h-BN in P63/mmc
functional: rev-vdW-DF2
lowest optical phonon at the zone centre (negative if imaginary): 36.19 cm⁻¹

hexagonal B2NP in P-6m2
functional: vdW-DF2
lowest optical phonon at the zone centre (negative if imaginary): -270.1 cm⁻¹

BaSrHfPbO6 in Pmm2
functional: r²SCAN
remark: doubtful
lowest optical phonon at the zone centre (negative if imaginary): -119.4 cm⁻¹

trigonal InGa4AlP6 in P3m1
functional: MACE-MPA-0 (machine-learned potential)
lowest optical phonon at the zone centre (negative if imaginary): 43.02 cm⁻¹

AgLiClBr in P3m1, +3% biaxial strain in the (10-10) plane
functional: PBE+D3(BJ)
lowest optical phonon at the zone centre (negative if imaginary): 28.19 cm⁻¹

cubic Ni3Au in Pm-3m
functional: GGA-PBEsol
lowest optical phonon at the zone centre (negative if imaginary): 141.5 cm⁻¹

Ca3Ag3P2Sb in P-6
functional: PET-OMat-S (machine-learned potential)
lowest optical phonon at the zone centre (negative if imaginary): 58.86 cm⁻¹

layered hexagonal scandium mononitride
functional: PET-OMAD-S (machine-learned potential)
lowest optical phonon at the zone centre (negative if imaginary): 276.9 cm⁻¹

tetragonal hafnia in P4_2/nmc, -3% biaxial strain in the (001) plane
functional: GGA-PBEsol
lowest optical phonon at the zone centre (negative if imaginary): 117.6 cm⁻¹
mean electronic relative permittivity: 5.135
measured: unstrained HfO2 (phase not stated): electronic permittivity = 4 (refractive index squared)

corundum-type indium(III) oxide in R-3c
functional: PET-MAD-S 1.6 (machine-learned potential)
lowest optical phonon at the zone centre (negative if imaginary): 131.1 cm⁻¹

cubic CaTlBi in F-43m
functional: r²SCAN
lowest optical phonon at the zone centre (negative if imaginary): 74.29 cm⁻¹

monoclinic ordered TiSi0.5Ge0.5 in C2/m, +2% biaxial strain in the (001) plane, other dimensions held
functional: GGA-PBEsol
lowest optical phonon at the zone centre (negative if imaginary): 26.27 cm⁻¹

orthorhombic ordered Si0.5Ge0.25Sn0.25 in Pmm2, +3% biaxial strain in the (001) plane
functional: GGA-PBEsol
lowest optical phonon at the zone centre (negative if imaginary): 79.44 cm⁻¹

molybdomenite (lead selenite), +1.6% biaxial strain in the (001) plane, other dimensions held
functional: rVV10
lowest optical phonon at the zone centre (negative if imaginary): 46.63 cm⁻¹

orthorhombic Sr2BiNbO6 in Pmm2
functional: rVV10
lowest optical phonon at the zone centre (negative if imaginary): -64.52 cm⁻¹

CuAu-ordered Al0.5Ga0.5As
functional: GFN1-xTB (tight binding)
lowest optical phonon at the zone centre (negative if imaginary): 56.56 cm⁻¹

cubic HfNbFe4 in F-43m
functional: SevenNet-0 (machine-learned potential)
lowest optical phonon at the zone centre (negative if imaginary): 99.15 cm⁻¹

tetragonal K2TaNbO6 in P4/mmm, +2.4% shear strain between [100] and [001]
functional: GGA-PBEsol
lowest optical phonon at the zone centre (negative if imaginary): -172.3 cm⁻¹
mean electronic relative permittivity: 6.026
long-wavelength refractive index (mean over directions): 2.455
measured: KTa0.5Nb0.5O3 (alloy): refractive index = 2.275 (film, at 488 nm)

BaSrTi2O6 in I4mm, +4.5% uniaxial strain along [100], other dimensions held
functional: GGA-PBEsol
lowest optical phonon at the zone centre (negative if imaginary): -222.7 cm⁻¹
mean electronic relative permittivity: 6.322
long-wavelength refractive index (mean over directions): 2.514
measured: Ba0.5Sr0.5TiO3 (alloy, Pm-3m): electronic permittivity = 5.48 (298 K, square of refractive index, film deposited at 50% OMR, refractive index squared), refractive index = 2.45 (film, at 470 nm, 298 K)

cubic K2CrAgBr6 in Fm-3m
functional: PET-OMat-S (machine-learned potential)
lowest optical phonon at the zone centre (negative if imaginary): -39.98 cm⁻¹

L10 PtZn, -3.6% biaxial strain in the (001) plane, other dimensions held
functional: MACE-MPA-0 (machine-learned potential)
lowest optical phonon at the zone centre (negative if imaginary): 165.6 cm⁻¹

4H-silicon carbide
functional: DFT-LDA
lowest optical phonon at the zone centre (negative if imaginary): 191.1 cm⁻¹
mean electronic relative permittivity: 7.073
measured: electronic permittivity = 6.56 (4-layer polytype, in the basal plane, long-wavelength limit of Cauchy fit to measured indices)

TiPbCSn in P3m1
functional: MACE-MPA-0 (machine-learned potential)
lowest optical phonon at the zone centre (negative if imaginary): -32.50 cm⁻¹

GeSiS4 in P-4m2
functional: SevenNet-l3i5+D3(BJ) (machine-learned potential)
lowest optical phonon at the zone centre (negative if imaginary): 37.86 cm⁻¹